DFT results

CdRbK3P2 (R3m, rhombohedral) / r²SCAN+D3(BJ) / effective mass of electrons: 0.29 mₑ
MnO (P-62m) / r²SCAN+rVV10 / volume per atom: 11.5 Å3/atom [lab value: MnO (Fm-3m): volume = 10.98 Å³/atom (diffraction)]
Al3Ir2 (P-3m1, trigonal), neutral krypton interstitial (Kr(i)), 45-atom simulation cell, Al-rich chemical potentials / DFT-LDA (remark: doubtful: it includes the strain energy of another functional's geometry) / formation energy E_f: 3.39 eV
AlFe3Sc2(10-10) surface (P6_3/mmc, hexagonal), 4.3 Å slab / GGA-PBEsol / work function: 3.31 eV
Cr4MoHf (F-43m, cubic), sodium substitutional on hafnium (Na(Hf)), sublattice concentration 1/4 / optB86b-vdW / average DOS within approximately ±0.4 eV of the Fermi level: 0.865 states/eV per atom
Pt3PdLa4Si4 (C2, monoclinic) / PBEsol+DMFT / largest persistent d-electron local moment in the paramagnet: 0.015 Bohr magnetons / largest instantaneous d-electron local moment: 0.740 Bohr magnetons / quasiparticle mass enhancement factor m*/m_b: 1.001
Ga3In3SSe5 (Cm, monoclinic) / SevenNet-l3i5+D3(BJ) (machine-learned potential) / shear modulus (VRH average): 11.48 GPa / Hill-averaged Young's modulus: 30.20 GPa / ν (Hill average): 0.316
ZnSr4 (I4/mmm, tetragonal), neutral strontium monovacancy (V(Sr)) (13-fold site), 25 atoms per supercell / r²SCAN+rVV10 / average DOS within approximately ±0.4 eV of the Fermi level: 1.111 states/eV per atom
Al4NAs3 (C2, monoclinic), neutral nitrogen antisite on the arsenic site (N(As)) (site 1 of 2), 48 atoms per supercell / r²SCAN / average DOS within approximately ±0.4 eV of the Fermi level: 0.118 states/eV per atom
ZrPtGe (P63mc), (11-20) surface, 6.4 Å film / r²SCAN / surface formation energy: 2.04 J/m2
AlGa3Ag(10-10) surface (P6_3mc, hexagonal), 5.1 Å slab / HSE / calculated band gap: 0.00 eV
Nb2VMo (Fm-3m), (110) surface, 8.9 Å film / BLYP / work function: 3.65 eV
SiSe (Cmc2_1, orthorhombic), isolated sheet, 3-layer / MVS / ionisation energy: 5.11 eV
ordered YSe0.75S0.25 (Pm-3m, cubic), neutral sulfur antisite on the selenium site (S(Se)), 32-atom cell, μ_i = μ_i(pure element) / r²SCAN / formation energy E_f: -0.58 eV
In2Ge(110) surface (Fm-3m, cubic), 11.9 Å slab / r²SCAN / mean distance to the closest neighbouring atom: 2.892 angstrom / separation of the film's two opposite outermost atomic planes: 9.845 angstrom / smallest interatomic separation: 2.820 angstrom
In2TeSe (R-3m) / GAM / average DOS within approximately ±0.2 eV of the Fermi level: 0.625 states/eV per atom / mean carrier speed at the Fermi energy: 6.136 10⁵ m/s